* Ni (nickel) in I4/mmm: PBE V/N 11.0 Å3/atom [lab value: Ni (Fm-3m): volume 10.94 Å³/atom (293 K, diffraction)]
* RuCo2 in C2/m: PBE V/N 11.9 Å3/atom
* TiSi2O6 in C2, -0.5% biaxial strain in the (100) plane: rigid-ion Morse (force field) V/N 14.2 Å3/atom
* ZrHf₂Y in Pmm2, +2.4% [001] uniaxial strain: r²SCAN V/N 25.0 Å3/atom
* ScAlN2 in Cm: PBE V/N 12.4 Å3/atom
* InCo₃O₆ in R3: PET-OMat-S (machine-learned potential) V/N 9.7 Å3/atom
* Ga₃InN₄ in Pm, -1% [010] uniaxial strain: PET-OMAD-S (machine-learned potential) V/N 12.3 Å3/atom
* rocksalt rubidium iodide: r²SCAN V/N 50.7 Å3/atom [lab value: volume 49.21 Å³/atom (diffraction)]
* TlGaBi2 in P4/mmm, +1% biaxial strain in the (001) plane: PBEsol V/N 27.8 Å3/atom
* AlPtMo₃Nb₃ in Pmm2: LDA V/N 15.7 Å3/atom
* GaIn₄P₂As₃ in R3m: PBE V/N 27.5 Å3/atom
* CsCl-type lithium auride: PW91 V/N 15.4 Å3/atom
* HfSe₂ (hafnium diselenide) in I-42d: PBE V/N 35.7 Å3/atom
* GaInPSb in P3m1: PBEsol V/N 27.0 Å3/atom
* Ti₂CN in P3m1, +1.2% [0001] uniaxial strain: PET-OMat-S (machine-learned potential) V/N 10.0 Å3/atom
* Bi₂O₂ICl in Pmn2₁: PBE+D3(BJ) V/N 22.6 Å3/atom